{"compound": "Rb2InBiBr6 (rubidium indium bismuth bromide)", "space_group": "Fm-3m, No. 225", "method": "PBEsol", "volume [Å³/atom]": 39.2}
{"compound": "La3BiSe2 (lanthanum bismuth selenide)", "space_group": "P-3m1, No. 164", "system": "(0001) biaxial strain, ε = +1.5%", "method": "BEEF-vdW", "volume [Å³/atom]": 32.1}
{"compound": "BaAg2SiO3Se", "space_group": "Cmm2", "system": "-2% biaxial strain in the (100) plane", "method": "PBEsol", "volume [Å³/atom]": 17.1}
{"compound": "Al2 S3 Te2", "space_group": "C2/m, No. 12", "method": "HSE06+D3", "volume [Å³/atom]": 26.5}
{"compound": "Fe6Ga2N (iron gallium nitride)", "space_group": "P4/mmm, No. 123", "method": "r²SCAN", "remark": "doubtful", "volume [Å³/atom]": 11.7}
{"compound": "ordered LaTa0.5Nb0.5O4", "space_group": "P2, No. 3", "method": "r²SCAN", "volume [Å³/atom]": 13.8}
{"compound": "La-Ag-Au compound La2Ag3Au", "space_group": "Pmm2, No. 25", "method": "vdW-DF-cx", "volume [Å³/atom]": 23.4}
{"compound": "Sc-Co-Ag compound Sc3CoAg2", "space_group": "Cmmm, No. 65", "system": "(001) biaxial strain, ε = +2.4%", "method": "r2SCAN+rVV10", "volume [Å³/atom]": 18.4}
{"compound": "BaZn2As2 (barium zinc arsenide)", "space_group": "P-3m1, No. 164", "system": "(0001) biaxial strain, ε = -2%", "method": "LDA", "volume [Å³/atom]": 22.2, "measured": "unstrained BaZn2As2 (Pnma): volume 23.19 Å³/atom (diffraction)"}
{"compound": "beta-O", "space_group": "R-3m", "system": "at 1 GPa", "method": "HSE06+D3", "remark": "doubtful: the pseudopotential, basis or grid may have caused an error", "volume [Å³/atom]": 16.5}
{"compound": "Y3NbO7", "space_group": "Pnma", "method": "r2SCAN+D3(BJ)-ATM", "volume [Å³/atom]": 13.1}
{"compound": "ordered Pb2SnS1.5Se1.5", "space_group": "Cm, No. 8", "method": "LDA", "volume [Å³/atom]": 25.7}
{"compound": "CaBe2Ge2-type YIr2Si2", "method": "PET-OMat-S (machine-learned potential)", "volume [Å³/atom]": 16.8, "measured": "volume 16.12 Å³/atom (293 K, diffraction)"}
{"compound": "Ga2B2N3As", "space_group": "R3m", "method": "PBEsol", "volume [Å³/atom]": 10.6}
{"compound": "Cd3 Cu3 S3 Se2 Te1", "space_group": "Cm, No. 8", "method": "PBEsol", "volume [Å³/atom]": 22.6}
{"compound": "Pt-Ni-Cu compound Pt2NiCu9", "space_group": "Cmmm, No. 65", "system": "(001) biaxial strain, ε = +4.5%", "method": "EAM (force field)", "volume [Å³/atom]": 12.0}